Simulation summary

At the MACE-MPA-0 (machine-learned potential) level, rhombohedral In7NP6 (R3m) shows an atomic volume of 25.1 Å^3/atom.
Experiment gives Ca3SnO (Pm-3m) a volume of 22.59 Å³/atom (diffraction). At the r²SCAN level, antiperovskite Ca3SnO (Pm-3m) shows an atomic volume of 22.5 Å^3/atom.